First-principles data

Crystal & Space group & System & experimental value & Functional & Result \\
\hline
vacancy-ordered double perovskite Cs2TeI6 & - & - & - & DFT-r2SCAN & arithmetic mean of the Voigt and Reuss shear moduli 5.62 GPa; Young's modulus (Voigt–Reuss–Hill average) 14.29 GPa; second-order elastic constant C11 15.67 GPa; second-order elastic constant C12 7.76 GPa; second-order elastic constant C44 7.12 GPa \\
CoAg2Cu & No. 123 & - & - & EAM (force field) & arithmetic mean of the Voigt and Reuss shear moduli 43.16 GPa; Young's modulus (Voigt–Reuss–Hill average) 117.0 GPa; second-order elastic constant C11 206.3 GPa; second-order elastic constant C12 81.14 GPa; second-order elastic constant C13 120.3 GPa; second-order elastic constant C33 158.3 GPa \\
Pb2CdSnTe4 & No. 160 & - & - & PET-MAD-S 1.6 (machine-learned potential) & arithmetic mean of the Voigt and Reuss shear moduli 16.27 GPa; Young's modulus (Voigt–Reuss–Hill average) 43.05 GPa; second-order elastic constant C11 57.91 GPa; second-order elastic constant C12 31.57 GPa; second-order elastic constant C13 31.32 GPa; second-order elastic constant C33 60.12 GPa \\
Zr5Al2C3 & No. 166 & - & - & MACE-MPA-0 (machine-learned potential) & arithmetic mean of the Voigt and Reuss shear moduli 98.99 GPa; Young's modulus (Voigt–Reuss–Hill average) 244.7 GPa; second-order elastic constant C11 283.1 GPa; second-order elastic constant C12 93.18 GPa; second-order elastic constant C13 86.09 GPa; second-order elastic constant C33 294.9 GPa \\
YGeTaO6 & No. 162 & - & - & SevenNet-l3i5 (machine-learned potential) & arithmetic mean of the Voigt and Reuss shear moduli 61.71 GPa; Young's modulus (Voigt–Reuss–Hill average) 160.8 GPa; highest Gamma-point phonon wavenumber of the calculated cell 728.9 cm-1; energy relative to the P-31c ordering 4.684 meV per atom; Voigt-Reuss-Hill Poisson ratio ν_VRH 0.303; longitudinal sound speed in the polycrystalline material 5.844 km/s \\
ZrVMo2N4 & No. 2 & - & - & PET-OMAD-S (machine-learned potential) & arithmetic mean of the Voigt and Reuss shear moduli 182.1 GPa; Young's modulus (Voigt–Reuss–Hill average) 453.9 GPa; highest Gamma-point phonon wavenumber of the calculated cell 684.5 cm-1; Voigt-Reuss-Hill Poisson ratio ν_VRH 0.246; longitudinal sound speed in the polycrystalline material 8.188 km/s; shear sound speed (polycrystalline) 4.750 km/s \\
Ni2AuTe6 & P-31m & - & - & PET-OMat-S (machine-learned potential) & arithmetic mean of the Voigt and Reuss shear moduli 23.83 GPa; Young's modulus (Voigt–Reuss–Hill average) 62.54 GPa; second-order elastic constant C11 105.5 GPa; second-order elastic constant C12 40.79 GPa; second-order elastic constant C13 37.69 GPa; second-order elastic constant C33 68.46 GPa \\
KSrSb & No. 129 & - & - & PET-OMAD-S+D3(BJ) (machine-learned potential) & arithmetic mean of the Voigt and Reuss shear moduli 8.48 GPa; Young's modulus (Voigt–Reuss–Hill average) 21.94 GPa; second-order elastic constant C11 36.24 GPa; second-order elastic constant C12 2.40 GPa; second-order elastic constant C13 12.47 GPa; second-order elastic constant C33 34.03 GPa \\
IrGe & No. 62 & - & Debye temperature 160 K (polycrystal, calorimetric, T^3 term of normal-state low-temperature heat capacity) & PET-OMAD-S (machine-learned potential) & arithmetic mean of the Voigt and Reuss shear moduli 63.36 GPa; Young's modulus (Voigt–Reuss–Hill average) 170.4 GPa; Voigt-Reuss-Hill Poisson ratio ν_VRH 0.345; longitudinal sound speed in the polycrystalline material 4.325 km/s; shear sound speed (polycrystalline) 2.105 km/s; Debye temperature derived from elastic moduli 283.1 K \\
ZrS2 & No. 186 & keeping the ZrSe2 lattice & - & r2SCAN+D3(BJ) & arithmetic mean of the Voigt and Reuss shear moduli 15.70 GPa; Young's modulus (Voigt–Reuss–Hill average) 35.69 GPa; second-order elastic constant C11 110.1 GPa; second-order elastic constant C12 15.17 GPa; second-order elastic constant C13 -1.62 GPa \\
LiZrPdGa & No. 215 & - & - & MACE-MPA-0 (machine-learned potential) & arithmetic mean of the Voigt and Reuss shear moduli 33.43 GPa; Young's modulus (Voigt–Reuss–Hill average) 89.30 GPa; second-order elastic constant C11 111.4 GPa; second-order elastic constant C12 80.14 GPa; second-order elastic constant C44 55.28 GPa; Voigt-Reuss-Hill Poisson ratio ν_VRH 0.336 \\
Nb6CrOsRu4 & No. 71 & - & - & PET-OMat-S (machine-learned potential) & arithmetic mean of the Voigt and Reuss shear moduli 51.97 GPa; Young's modulus (Voigt–Reuss–Hill average) 144.7 GPa; Voigt-Reuss-Hill Poisson ratio ν_VRH 0.392; longitudinal sound speed in the polycrystalline material 5.296 km/s; shear sound speed (polycrystalline) 2.231 km/s; Debye temperature derived from elastic moduli 298.3 K \\